First-principles data

(010) monoclinic Be2HgSe4Zn surface [Cm], 9.7 Å slab by GGA-PBEsol → theoretical smallest direct gap 1.668 eV
AlCo2Si, (110) thin film, around 8 Å in thickness, indices relative to the ordered structure's axes by GAM (remark: doubtful: the cells may be in different spin or electronic states, so their differences needn't come from the stated change) → work function 4.78 eV
IrPt3 [P4/nmm] by GGA-PBEsol → density of states within about 0.2 eV of the Fermi level 1.445 states/eV per atom
(100) tetragonal AlB2N2P surface [I-4m2], 8.9 Å slab by r2SCAN+D3(BJ)-ATM → theoretical smallest direct gap 1.221 eV
Rh3CoAl4 [P4/mmm] by GGA-PBEsol → reflectance at 589 nm 49.09 %, refractive index at 589 nm 2.862, extinction coefficient at 589 nm 2.752, refractive index at 193 nm 2.246, extinction coefficient at 193 nm 1.833
hexagonal Mo3O8Zn2 [P63mc] by HSE (remark: doubtful: this method may have relaxed the cell to another structure than the given one) → theoretical widest gap near the Fermi level 1.725 eV, theoretical gap between filled and empty levels 1.725 eV; vs expt.: band gap = 1.75 eV (polar hexagonal A2Mo3O8 (kamiokite type), single crystal, optical transmittance)
(010) monoclinic Pb4SSeTe2 surface [Cm], 11.0 Å slab by sX-LDA → ionization energy 4.95 eV
tetragonal AgBi4Pd3Sr2 [P-4m2], neutral interstitial O, 30-atom supercell by r²SCAN → largest shift of a host atom 0.448 Å